We ran r2SCAN+U on scheelite-type yttrium chromate(V) and found that its elastic shear modulus is 62 GPa and its Young's modulus is 164 GPa.
We ran r2SCAN on MgNi4O6 [Cmcm, #63] and found that its elastic shear modulus is 79 GPa and its Young's modulus is 209 GPa.
We ran PBEsol on AcHgTl [P63mc] and found that its elastic shear modulus is 29 GPa and its Young's modulus is 74 GPa.
We ran r2SCAN on CuIn2Sc [I4/mmm, #139] and found that its elastic shear modulus is 44 GPa and its Young's modulus is 111 GPa.
When GaRhSc2 [P4/mmm, #123] is calculated with r2SCAN, the elastic shear modulus is 43 GPa and the Young's modulus is 113 GPa.
We ran r2SCAN+U on monoclinic ferric sulfate and found that its elastic shear modulus is 42 GPa and its Young's modulus is 102 GPa.
When SeSi2Te [Pm, #6] is calculated with PBEsol, the elastic shear modulus is 32 GPa and the Young's modulus is 78 GPa.
We ran r2SCAN+rVV10 on Ca2O8Sn3 [C2/m, #12] (non-spin-polarized) and found that its elastic shear modulus is 51.7 GPa and its Young's modulus is 136 GPa.
We ran r2SCAN on GeSe [R3m] and found that its elastic shear modulus is 21 GPa and its Young's modulus is 52 GPa.
When BSc4Se3 [R-3m, #166] is calculated with r2SCAN, the elastic shear modulus is 47 GPa and the Young's modulus is 117 GPa.
When AsBaIn [Pnma, #62] is calculated with r2SCAN+rVV10, the elastic shear modulus is 25 GPa and the Young's modulus is 62 GPa.
We ran r2SCAN+U on popovite (As2Cu5O10) and found that its elastic shear modulus is 40 GPa and its Young's modulus is 101 GPa.
We ran r2SCAN+U on CaGe2NiO6 [C2/c, #15] and found that its elastic shear modulus is 55 GPa and its Young's modulus is 143 GPa.
When CuInMg4 [C2/c, #15] is calculated with r2SCAN, the elastic shear modulus is 15 GPa and the Young's modulus is 40 GPa.
When tavorite lithium vanadium fluorophosphate is calculated with r2SCAN+U, the elastic shear modulus is 55 GPa and the Young's modulus is 136 GPa.
We ran r2SCAN+rVV10 on BiRuTe [P2_1/c, #14] and found that its elastic shear modulus is 71 GPa and its Young's modulus is 176 GPa.
When CdZn4Te5 [I-4m2] is calculated with r2SCAN+rVV10, the elastic shear modulus is 22 GPa and the Young's modulus is 57 GPa.
We ran r2SCAN+U on CaMnO6Ti2 [P4_2mc, #105] and found that its elastic shear modulus is 104 GPa and its Young's modulus is 262 GPa.
We ran r2SCAN+rVV10 on pyrite-type tin dioxide [Pa-3, #205] and found that its elastic shear modulus is 119 GPa and its Young's modulus is 305 GPa. Experimentally, SnO2 (P42/mnm) has a shear modulus of 101.8 GPa (single crystal, average of measured elastic constants) and a Young's modulus of 230 GPa (typical, dense ceramic).
When AlCdSSb [Pmn2_1, #31] is calculated with r2SCAN, the elastic shear modulus is 24 GPa and the Young's modulus is 63 GPa.
We ran r2SCAN+rVV10 on Co7Fe3 [C2/m, #12] and found that its elastic shear modulus is 114 GPa and its Young's modulus is 288 GPa.
When CaMn2O4 [Fddd, #70] is calculated with r2SCAN+U, the elastic shear modulus is 46 GPa and the Young's modulus is 121 GPa.
We ran r2SCAN on AuBiO2 [C2/c, #15] and found that its elastic shear modulus is 11 GPa and its Young's modulus is 28 GPa.
When NbPSc [Pnma, #62] is calculated with r2SCAN, the elastic shear modulus is 96 GPa and the Young's modulus is 237 GPa.
We ran r2SCAN on Al16Pd3Y4 [P4/mmm, #123] and found that its elastic shear modulus is 64 GPa and its Young's modulus is 158 GPa.
When cerium monoxide (CeO) [Fm-3m, #225] is calculated with r2SCAN+rVV10, the elastic shear modulus is 81 GPa and the Young's modulus is 201 GPa.
We ran r2SCAN+rVV10 on BaTe4Y2 [Pnma, #62] and found that its elastic shear modulus is 23 GPa and its Young's modulus is 58 GPa.
When Ca3Ta2O8 [I41/a] is calculated with r2SCAN, the elastic shear modulus is 62 GPa and the Young's modulus is 161 GPa.
When Ba2HgS3 [Pnma, #62] is calculated with r2SCAN+rVV10, the elastic shear modulus is 26 GPa and the Young's modulus is 65 GPa.
We ran r2SCAN on zircon-type ZrSiO4 and found that its elastic shear modulus is 106 GPa and its Young's modulus is 276 GPa. In the lab, it shows a shear modulus of 109.3 GPa (single crystal, 295 K, Voigt-Reuss-Hill average of measured adiabatic elastic constants) and a Young's modulus of 195 GPa (zircon, ceramic, 298 K, monolithic, average of four samples, flexure load-deflection).
We ran r2SCAN on A15 GeMo3 and found that its elastic shear modulus is 127 GPa and its Young's modulus is 327 GPa.
When MnS6Ti2 [C2/m, #12] is calculated with r2SCAN, the elastic shear modulus is 17 GPa and the Young's modulus is 41 GPa.